Computed values

formula, symmetry, case, expt., theory, remark, result
La2MgSnO6, R-3, -, -, r²SCAN, -, electronic permittivity by r2SCAN 4.28
PbSiO4, I41/amd, -, -, DD-r2SCANH with spin-orbit coupling, -, theoretical band gap 2.9 eV
K2SnS3, Cmcm, -, -, r2SCAN+rVV10, -, volume 29 Å³ per atom
As3Ge2Li, Imm2, -, -, r²SCAN, -, formation energy -0.2 eV per atom
BaC2N2S2, Pnnm, -, -, PBEsol, without LO-TO splitting, highest zone-center phonon 2101 cm⁻¹
BiIMg2, P-3m1, -, -, r2SCAN+rVV10, -, volume 31 Å³ per atom
IrLi2Pd, P-6m2, -, -, r²SCAN, -, density 9.70 g/cm³; energy above competing phases 28 meV/atom; cohesive energy 3.91 eV/atom
Ni2S3Tl, P-3m1, -, -, "r2SCAN, of the electrons alone, at long wavelengths", -, refractive index 4.440; birefringence 0.301
SbTb, Fm-3m, -, -, r²SCAN, 4f levels left out, theoretical band gap 0.0 eV
ClN3Sr2U, P-6m2, -, -, r²SCAN, -, density 5.76 g/cm³; energy above competing phases 7 meV/atom; cohesive energy 5.28 eV/atom
CsTaTe3, P63/mmc, -, -, r2SCAN+rVV10, -, share of sunlight that a flat surface absorbs 64 %; plasmonic quality −ε1/ε2 at 633 nm 0.00; reflectance at 633 nm 36 %
rhombohedral C6Ca, -, -, -, "PBEsol, quasi-harmonic to first order", -, mean linear thermal expansion at 300 K by PBEsol 6.2 10⁻⁶/K; mean linear thermal expansion from 300 to 1000 K by PBEsol 7.8 10⁻⁶/K; mean Grüneisen parameter at 300 K by PBEsol 1.02
BaCdTe2, Cmc21, -, -, HSE06, -, theoretical least direct gap 1.93 eV
CaN2Sn, R-3m, -, -, HSE06, -, magnetic moment 0.0 μB per atom
BiCaSn2, P4/mmm, "wavelength: 633, thickness: 10", -, "PBE, from the optical spectrum", -, plasma energy of the free electrons 6.89 eV
La2Th2Yb, R-3m, -, -, r²SCAN, the magnetic order is undecided, magnetic moment 0.1 μB per atom
SrAl2Sb2, R-3m, "temperature: 300, grain: 50", -, "Boltzmann equation in PET-MAD, on a structure that the potential relaxed and DFT didn't", -, share of the lattice thermal conductivity that is tunnelling between modes at 300 K by the Boltzmann equation in a learned potential 1 %; share of the heat-carrying phonons' scattering that is by four-phonon collisions at 300 K by the Boltzmann equation in a learned potential 14 %; free path beyond which half of the heat is carried at 300 K by the Boltzmann equation in a learned potential 36.5 nm; mean lattice thermal conductivity in grains of 50 nm at 300 K by the Boltzmann equation in a learned potential 4.41 W/(m K)
F6Pb2Ra, Immm, -, -, "r2SCAN, of the electrons alone", -, birefringence 0.003; refractive index 1.695
Li2Ti3CuBi3, P63/mcm, -, -, r2SCAN+rVV10, -, volume 19 Å³ per atom
BaNa2OS4U, Pm, -, -, "r2SCAN, of the electrons alone, at long wavelengths", -, refractive index 2.476; birefringence 0.375
Se2Sn, P42/nmc, -, Se2Sn (P-3m1): volume = 25.74 Å³/atom (diffraction), r2SCAN+rVV10, -, volume 29 Å³ per atom
CuAlGeSiAs4, I-4, -, -, HSE06, -, theoretical least direct gap 1.50 eV
Cs2Ag2TiS4, P42/mcm, -, -, r2SCAN+rVV10, -, share of the heat-carrying phonons' scattering that is by four-phonon collisions at 300 K by the Boltzmann equation in r2SCAN 14 %; lattice thermal conductivity in its best direction at 300 K by the Boltzmann equation in r2SCAN 1.09 W/(m K)
SrO, P63/mmc, -, "SrO (Fm-3m): volume = 17.19 Å³/atom (298 K, diffraction)", r²SCAN, -, volume 17 Å³ per atom
BiO3Sc, R3m, -, -, r²SCAN, -, largest coupling of a longitudinal thickness vibration 23.5 %; largest longitudinal piezoelectric strain coefficient 31.3 pC/N; largest longitudinal piezoelectric stress coefficient 2.23 C/m²; largest longitudinal piezoelectric voltage coefficient 151.1 mV m/N; hydrostatic piezoelectric coefficient 13.3 pC/N; largest piezoelectric shear coefficient 64.4 pC/N
GeI3Rb, R3c, -, -, r²SCAN, -, density 4.03 g/cm³; energy above competing phases 16 meV/atom; cohesive energy 2.56 eV/atom
Cl4CuGa, P-42c, -, -, HSE06, -, theoretical least direct gap 3.68 eV
BrGeI, Pmmn, -, -, r2SCAN+D4, -, formation energy -0.4 eV per atom
CsPt2Bi2, I4/mmm, "wavelength: 1550, thickness: 10", -, "PBE, from the optical spectrum", -, plasma energy of the free electrons 4.00 eV
Ac4PdTl12, Im-3m, -, -, r²SCAN, -, density 11.48 g/cm³; energy above competing phases 6 meV/atom; cohesive energy 2.93 eV/atom; states at Fermi level 0.42 per eV per atom
Ag2CuTaTe4, P-42m, -, -, r2SCAN+rVV10, -, magnetic moment 0.0 μB per atom
Ge5Pt4Zn3, P-43m, -, -, "phonons alone in PBEsol, at 300 K", -, mean free path of electrons at 300 K 4.7 nm